Computed values

PBEsol predicts that LaNaOTe [P4/nmm] (remark: without LO-TO splitting) has a highest-frequency Γ mode without LO–TO splitting of 421 cm^-1.
PBEsol gives cubic Tl3NbS4 (thallium niobium sulfide) [No. 217] (remark: without LO-TO splitting) a highest-frequency Γ mode without LO–TO splitting of 419 cm^-1.
PBEsol gives monoclinic MgZn3S2Te2 [No. 6] (remark: without LO-TO splitting) a highest-frequency Γ mode without LO–TO splitting of 367 cm^-1.
HSE06 predicts that gamma-germanium nitride [No. 227] (under uniaxial strain of +1% in the [001] direction) (remark: without LO-TO splitting) has a highest-frequency Γ mode without LO–TO splitting of 872 cm^-1. As measured, unstrained Ge3N4 (Fd-3m) has a highest zone-centre phonon of 856 cm⁻¹ (powder, Raman spectroscopy).
PBEsol predicts that B4PAsSb2 [R3m] (+1% uniaxial strain along [11-20]) (remark: without LO-TO splitting) has a highest-frequency Γ mode without LO–TO splitting of 757 cm^-1.
r2SCAN+D3(BJ) gives 1T-silicon ditelluride (+2% axial strain along [11-20] at fixed cross-section) (remark: without LO-TO splitting) a highest-frequency Γ mode without LO–TO splitting of 331 cm^-1.
PBEsol predicts that monoclinic SnGeSTe [No. 6] ((100) biaxial strain, ε = -1%) (remark: without LO-TO splitting) has a highest-frequency Γ mode without LO–TO splitting of 222 cm^-1.
MACE-MPA-0 (machine-learned potential) gives tetragonal K3AgBr2 (potassium silver bromide) [No. 139] (remark: without LO-TO splitting) a highest-frequency Γ mode without LO–TO splitting of 109 cm^-1.